B2 RuSc | GGA-PBEsol | density of states within about 0.2 eV of the Fermi level 0.902 states/eV per atom | mean Fermi velocity 5.301 10⁵ m/s
AuCu9Sn2 (space group P3m1, No. 156) | GGA-PBE | volume 15 Å³ per atom
CrCsS2 (space group R-3m, No. 166) | GGA-PBEsol | net moment 0.8 μB per atom
Ag3Ni (space group I4/mmm, No. 139) | MACE-MPA-0 (machine-learned potential) | volume 16 Å³ per atom
Ba2NbO6Ti (space group P4/mmm, No. 123) | GGA-PBEsol | density 6.504 g/cm³ | mean distance to the nearest neighbour 2.167 Å | lattice constant a 4.029 Å | lattice constant c 8.044 Å | mean distance from the Ba site to its 12 nearest neighbours 2.848 Å
Nb2S3Te (space group P3m1, No. 156) | rev-vdW-DF2 | energy of formation -1.0 eV per atom
B2 AlCo (space group Pm-3m, No. 221) | WC | density of states within about 0.2 eV of the Fermi level 0.505 states/eV per atom | mean Fermi velocity 3.005 10⁵ m/s
θ-alumina, (001) in-plane biaxial strain of +3%, no out-of-plane cell relaxation | rigid-ion Morse (force field) (remark: without LO-TO splitting) | top optical phonon 877 cm⁻¹ [measured: unstrained Al2O3 (corundum, R-3c): highest zone-centre phonon 751 cm⁻¹ (ceramic, Raman backscattering)]
LuO3Y (space group R-3c, No. 167) | SCAN | theoretical band gap 3.7 eV
C6GeSi3 (space group R3m, No. 160), P = 8 GPa | LDA | theoretical band gap 0.0 eV
Ba2F2FeGaO4 (space group I4/mmm, No. 139), fixed Ba2ScGaO4F2 cell | LDA | mean distance to the nearest neighbour 2.164 Å | mean distance from the Fe site to its 6 nearest neighbours 2.023 Å
CdSe3Zn2 (space group P3m1, No. 156) | r²SCAN | bulk modulus 60 GPa
tantalum pentoxide (space group Cmmm, No. 65), biaxially strained by +3% in the (001) plane | SCAN (remark: doubtful) | mean electron mass 0.44 electron masses
alpha-quartz silica, (0001) in-plane biaxial strain of +1%, no out-of-plane cell relaxation | r²SCAN (remark: doubtful) | hole mass (harmonic mean over directions) 3.297 m_e
MoNi6Si6 (space group P6/mmm, No. 191), biaxially strained by +2.4% in the (0001) plane | GGA-PBE | volume 12 Å³ per atom
C2GeSi (space group R3m, No. 160), biaxially strained by +0.5% in the (11-20) plane | GGA-PBEsol | volume 11 Å³ per atom